Simulation summary

According to PBE, RbCaBr₂I (space group Pmma) (uniaxial [001] strain of +1.2%) has an energy relative to the unstrained cell of 0.322 meV/atom and a uniaxial stress, positive in tension of 0.231 GPa.
According to PBEsol, TiCrNb₂N₄ (space group P3m1) (at 2.5 gigapascals) has a volume of 9.7 Å³/atom.
According to PBE, GeAs₂S₂Te₂ (space group Imm2) has a volume of 27.4 Å³/atom.
At the PBE level, Ga₃P₂As (space group C222) shows a density of 4.402 g/cm³, a mean distance to the nearest neighbour of 2.404 Å, a lattice constant a of 5.583 Å, a lattice constant b of 16.75 Å and a lattice constant c of 5.585 Å.
At the PBEsol level, magnesium scandium sulfide thiospinel (lattice parameters set to MgIn₂S₄ values) (remark: without LO-TO splitting) shows a top optical phonon of 336 cm-1.
Measurements on Ge (Fd-3m) find a volume of 22.64 Å³/atom (298 K, diffraction). At the RPBE level, 4H-Ge (space group P63/mmc) shows a volume of 24.5 Å³/atom.
At the SevenNet-0 (machine-learned potential) level, AlInN₂ (space group C2/m) shows a volume of 11.1 Å³/atom.
According to PBEsol, MgZnO₂ (space group I4₁/amd) has a volume of 9.5 Å³/atom.
According to PET-OMat-S (machine-learned potential), Cd2Hg2S3Se (space group P3m1) (-2% biaxial strain in the (10-10) plane) has a volume of 27.0 Å³/atom.
According to PBE+D3(BJ), WReS₂Te₂ (space group P-6m2) has a density of states within about 0.2 eV of the Fermi level of 0.344 states/eV per atom.
At the PET-OMat-S (machine-learned potential) level, V₂Ir₃Cu₃ (space group P-4m2) shows a lowest optical phonon at the zone centre (negative if imaginary) of 72.46 cm⁻¹.
According to PBE+D3(BJ), beta-lutetium orthoborate (-2% isotropic strain within the (0001) plane) has a hole mass (harmonic mean over directions) of 1.302 m_e, an energy relative to the unstrained cell of 8.213 meV/atom and a mean in-plane stress, positive in tension of -5.689 GPa.
In the lab, SnO2 (P42/mnm) shows a band gap of 3.59 eV. According to PBE+D3(BJ), SnO₂ (tin(IV) oxide) (space group P6₂22) has a computed smallest direct gap of 1.941 eV.
According to PBE, HfZrO₄ (hafnium zirconate) (space group I4₁/a) has an energy relative to the P4/mmm structure of -30.91 meV/atom.
At the PBE level, Sc2AlN3 (space group P-3m1) (at 3 GPa) shows a volume of 10.4 Å³/atom.
According to PBE, Cs₂Cu₂TiSe₄ (space group P4₂/mcm) (at 1 gigapascals) has a mean electron mass of 0.79 m_e.